Cu4Ni3Co in #99 was studied in r²SCAN, where its cell volume per atom equals 11.0 Å3/atom.

Within r²SCAN, spinel cadmium indate (at p = 8 GPa) is found to have a cell volume per atom of 13.4 Å3/atom. In the lab, CdIn2O4 (Fd-3m) at ambient pressure shows a volume of 13.75 Å³/atom (diffraction).

Within PBEsol, In3Al3N5Sb in P3m1 is found to have a cell volume per atom of 15.1 Å3/atom.

Within PBEsol, Be2Cd3Se4Te in #44 is found to have a cell volume per atom of 23.8 Å3/atom.

Within PBEsol, Ga4Mo3 in #71 is found to have a cell volume per atom of 14.8 Å3/atom.

KPb3 in R-3m was studied in WC, where its cell volume per atom equals 32.0 Å3/atom.

Within r2SCAN-L, CaMg5Se6 in C2/m (-0.8% biaxial strain in the (100) plane) is found to have a cell volume per atom of 20.9 Å3/atom.

Within rev-vdW-DF2, bismuth oxyfluoride in #166 is found to have a cell volume per atom of 16.0 Å3/atom. Measurements on BiOF (P4/nmm) find a volume of 14.66 Å³/atom (diffraction).

NbLu2LiO6 in #14 was studied in SevenNet-l3i5 (machine-learned potential), where its cell volume per atom equals 12.1 Å3/atom.

TaSe5 in #63 (at p = 3 GPa) was studied in HSE06+D3(BJ), where its cell volume per atom equals 21.5 Å3/atom.

CdHg3S4 in P-43m was studied in PBEsol, where its cell volume per atom equals 25.3 Å3/atom.

Within rVV10, C16H11BrO in #14 is found to have a cell volume per atom of 10.3 Å3/atom. In experiments on C16H11BrO (P21/c), the volume is 10.64 Å³/atom (153 K, diffraction).

YLa5Se4 in #87 was studied in SG4, where its cell volume per atom equals 28.5 Å3/atom.

Within PET-OMAD-S+D3(BJ) (machine-learned potential), C38H40Cl6N6O2S2 in #2 (at p = 2 GPa) is found to have a cell volume per atom of 9.1 Å3/atom. When C38H40Cl6N6O2S2 (P-1) at ambient pressure is measured, the volume is 11.05 Å³/atom (173 K, diffraction).

Within LDA, PbFCl-type yttrium fluorosulfide is found to have a cell volume per atom of 15.2 Å3/atom. Experiment gives YSF (P63/mmc) a volume of 19.88 Å³/atom (diffraction).

Within PBEsol, In2Ga2SeTe3 in R3m (-2.4% biaxial strain in the (0001) plane) is found to have a cell volume per atom of 25.1 Å3/atom.